Calculated properties

When tetragonal YScSn (I4/mmm, tetragonal) is calculated with LDA, the atomic volume is 24.7 Å³/atom.

We ran PBEsol on NiAs-type FeS (P63/mmc) (on the lattice of FeSe) and found that its electronic DOS in a window of about ±0.2 eV centered on the Fermi energy is 1.282 states/eV per atom, its spin polarization P close to the Fermi level is -42.38 % and its largest on-site spin moment is 2.875 μ_B. As measured, unstrained FeS (NiAs type, P63/mmc) has an ordered moment of 4 μB (for Fe).

When rhombohedral MoNbSi2 (R-3m, rhombohedral) (cell parameters taken from TaNbSi2) is calculated with r2SCAN, the average nearest-neighbor distance is 2.550 Å and the average nearest-neighbor distance at the 6-coordinate Mo site is 2.532 Å.

We ran PBE on ErCr6Ge6 (P6/mmm) and found that its lattice parameter along the a axis is 5.097 Å and its unit cell dimension c is 8.306 Å. Experiment gives it a = 5.149, c = 8.264 Å (neutron diffraction).

When orthorhombic Mo2S3Te (Imm2, orthorhombic) (pressure: 2 GPa) is calculated with PBE+D3(BJ), the lattice parameter along the a axis is 3.209 Å, the unit-cell edge length b is 25.02 Å, the unit cell dimension c is 5.517 Å, the ρ is 6.232 g/cc, the average nearest-neighbor distance is 2.443 Å and the minimum first-shell distance around Te is 2.680 Å.

We ran r2SCAN on cubic Sr2TaSnO6 (Fm-3m, cubic) and found that its electronic DOS in a window of about ±0.2 eV centered on the Fermi energy is 0.193 states/eV per atom.

We ran MACE-MPA-0 (machine-learned potential) on monoclinic Mg2CdZnO4 (Pm, monoclinic) and found that its atomic volume is 13.3 Å³/atom.

We ran LDA on cubic Fe (Fm-3m, cubic) and found that its electronic DOS in a window of about ±0.2 eV centered on the Fermi energy is 1.656 states/eV per atom and its average Fermi velocity is 3.712 10⁵ m/s.

We ran PBEsol on Ga2PAs (Ima2) and found that its atomic volume is 21.3 Å³/atom.

When tetragonal Na4Cd2CS2 (P4/mmm, tetragonal) is calculated with PBEsol, the calculated energy gap is 0.00 eV.

When TiIrO4 (Cmmm) (-2% uniaxial strain along [001]) is calculated with PBEsol, the atomic volume is 10.4 Å³/atom.

When trigonal PtS2 (P-3m1, trigonal) is calculated with PBE+D3(BJ) (remark: without LO-TO splitting), the highest phonon wavenumber at q = 0 (without LO–TO splitting) is 332 cm^-1. When PtS2 (P-3m1) is measured, the highest zone-centre phonon is 343 cm⁻¹ (film, Raman).

When hexagonal Cu2AlSn (P-6m2, hexagonal) is calculated with PBEsol, the ρ is 6.821 g/cc, the average nearest-neighbor distance is 2.489 Å, the lattice parameter along the a axis is 3.921 Å, the unit cell dimension c is 4.986 Å and the average nearest-neighbor distance at the 8-coordinate Cu site is 2.562 Å.

When cubic La2RuAlO6 (Fm-3m, cubic) is calculated with LDA, the atomic volume is 11.1 Å³/atom.

When orthorhombic TaNb2CN2 (Immm, orthorhombic) (under biaxial strain of +3% in the (001) plane, other dimensions fixed) is calculated with MACE-MPA-0 (machine-learned potential), the E_strain is 35.31 meV/atom and the direction-averaged in-plane stress σip (positive for tension) is 15.45 GPa.

We ran PBEsol on 4H-Ge ((10-10) biaxial strain, ε = +1.5%) (remark: doubtful: the k-mesh, or the interpolation on it, may be too coarse; without LO-TO splitting) and found that its highest phonon wavenumber at q = 0 (without LO–TO splitting) is 283 cm^-1. In the lab, unstrained Ge (diamond, Fd-3m) shows a highest zone-centre phonon of 300.7 cm⁻¹ (single crystal, 298 K, Raman scattering).

When tetragonal ZrSiSe (P4/nmm, tetragonal) is calculated with PBE, the ΔEf is -1.09 eV atom⁻¹.

When trigonal Ge2SbGaTe5 (P3m1, trigonal) ((0001) biaxial strain, ε = -0.5%) is calculated with rev-vdW-DF2, the lattice strain Δd/d0 of the (0001) planes is 0.547 %.

When MgCu2-type SrAl2 is calculated with PBEsol, the ν_VRH is 0.193, the polycrystalline longitudinal elastic wave velocity vl is 5.545 km s⁻¹, the shear sound speed (polycrystalline) is 3.419 km s⁻¹ and the Debye characteristic temperature from elastic data is 394.9 K.

When scotlandite (PbSO3) ((010) biaxial strain, ε = +2.25%) is calculated with LAK, the electron effective mass is 0.65 m₀.

When Ni (Fm-3m) (spins ferromagnetic) is calculated with AM05, the electronic DOS in a window of about ±0.4 eV centered on the Fermi energy is 1.596 states/eV per atom, the spin polarization P close to the Fermi level is -67.94 % and the largest on-site spin moment is 0.675 μ_B. Experiment gives Ni (Fm-3m) an ordered moment of 0.62 μB (for Ni, neutron scattering).

We ran PET-OMat-S+D3(BJ) (machine-learned potential) on trigonal WMoS3Se (P3m1, trigonal) (+3% [1-100] uniaxial strain) and found that its E_strain is 9.428 meV/atom and its tension-positive uniaxial stress is 5.550 GPa.

When monoclinic WMo6C7 (Cm, monoclinic) is calculated with PET-OMat-S (machine-learned potential), the shear modulus (VRH average) is 232.7 GPa and the Hill-averaged Young's modulus is 571.4 GPa.

We ran PET-OMAD-S (machine-learned potential) on orthorhombic TaNb5P6 (Pmm2, orthorhombic) (remark: without LO-TO splitting) and found that its highest phonon wavenumber at q = 0 (without LO–TO splitting) is 388 cm^-1.

When Y2Sc4InN7 (R3m) is calculated with PET-MAD-S 1.6 (machine-learned potential) (remark: without LO-TO splitting), the highest phonon wavenumber at q = 0 (without LO–TO splitting) is 633 cm^-1.

When tetragonal HfW2CrN2 (P4mm, tetragonal) is calculated with LDA, the ΔEf is -0.90 eV atom⁻¹.

We ran PET-MAD-S 1.6 (machine-learned potential) on orthorhombic TiZrGe (Cmcm, orthorhombic) and found that its atomic volume is 18.5 Å³/atom.

When trigonal Sn5C7Si4 (P3m1, trigonal) is calculated with LDA, the ΔEf is 0.93 eV atom⁻¹.

We ran PET-MAD-S 1.6 (machine-learned potential) on TiSi2O6 (C222) (-1.5% biaxial strain in the (100) plane) and found that its atomic volume is 15.3 Å³/atom.

We ran LDA on cubic RuSi (Fm-3m, cubic) (remark: doubtful) and found that its electronic DOS in a window of about ±0.2 eV centered on the Fermi energy is 0.256 states/eV per atom and its average Fermi velocity is 2.925 10⁵ m/s.

We ran PET-OMat-S (machine-learned potential) on cubic GeO2 (Pa-3, cubic) and found that its polycrystalline longitudinal elastic wave velocity vl is 8.065 km s⁻¹, its shear sound speed (polycrystalline) is 4.664 km s⁻¹ and its Debye characteristic temperature from elastic data is 740.2 K. In the lab, GeO2 (amorphous) shows a Debye temperature of 309 K (low-temperature limit). In the lab, GeO2 (rutile, P42/mnm) shows a longitudinal speed of sound of 8.56 km/s (293 K, Hill average of single-crystal elastic constants, ultrasonic pulse) and a transverse speed of sound of 4.9 km/s (298 K).

We ran PBEsol on Ba2ZrTiO6 (P4mm) (+3% biaxial strain in the (001) plane) and found that its lattice parameter along the a axis is 5.906 Å, its unit cell dimension c is 4.084 Å, its ρ is 5.942 g/cc, its average nearest-neighbor distance is 2.156 Å, its minimum first-shell distance around Zr is 2.034 Å and its d_max from Zr to its first coordination shell is 2.151 Å.